How well do first-principles methods describe C5H4O2N4 (P-1)?

### Volume
| source | value | notes |
|---|---|---|
| r2SCAN+rVV10 | 9.13 Å³/atom | calculated |
| expt. | 9.55 Å³/atom | 100 K, diffraction |